Computed values

According to r²SCAN, NaLi$_3$Co$_2$Ga$_6$ (P6/mmm) (nonmagnetic calculation) has a mass density of 5.55 g/cc, an energy of cohesion of 2.85 eV/atom and a density of states at the Fermi level of 0.412 per eV per atom. According to HSEsol, LiCuS (F-43m) has a formation energy per atom of -0.90 eV/atom. At the r2SCAN+U level, MgMn$_2$(BO$_3$)$_2$ (P2$_1$2$_1$2) shows a formation energy per atom of -2.55 eV/atom. According to r2SCAN+rVV10, Sc$_3$Cr$_2$O$_3$Cl$_9$ (P-3) has a formation energy per atom of -2.52 eV/atom. According to r2SCAN+rVV10, CuCl2 (C2/c) has a highest magnetic moment on any atom of 0.57 Bohr magnetons, a magnetization of 0.00 T and an energy of the lowest non-ferromagnetic order relative to the ferromagnetic state of -3.3 meV per magnetic atom. Experiment gives CuCl2 (C2/m) an ordered moment of 0.5 μB (for Cu, at 2 K, by neutron diffraction, on a powder). At the r²SCAN level, GdCuAs$_2$ (P4/nmm) shows a volume of 19.0 Å^3/atom. At the r²SCAN level, C15 SrIr$_2$ shows a formation energy per atom of -0.33 eV/atom. According to r²SCAN, Co9H (C2/m) has a mass density of 9.00 g/cc, an energy of cohesion of 4.44 eV/atom and a density of states at the Fermi level of 0.80 per eV per atom. According to r2SCAN+U, Fe$_7$O$_{12}$ (R-3) has a computed bandgap of 0.00 eV. According to r²SCAN, Cd$_3$(AsO$_4$)$_2$ (C2) has a magnetic moment of 0.00 μB per atom. At the r2SCAN+U fit to orders, Monte Carlo level, NiMn$_7$O$_{12}$ (C2/c) (transition: Curie) shows a Curie temperature T$_C$ by total-energy mapping of 136 K. At the r2SCAN+U+rVV10 level, W$_2$Cl$_7$ (C2) shows a formation energy per atom of -0.94 eV/atom. According to r2SCAN+rVV10, Mn$_3$Cr$_2$S$_6$ (C2/m) has a volume of 17.2 Å^3/atom. According to r2SCAN+rVV10, AgBO$_2$ (P2$_1$/c) has a volume of 11.2 Å^3/atom. According to r²SCAN, Gd$_3$Pd$_4$Au$_2$In$_3$ (I4/mmm) has a magnetic moment of 0.00 μB per atom. At the r²SCAN level, SrGe$_3$O$_6$ (P-31c) shows a computed min. direct gap of 3.07 eV.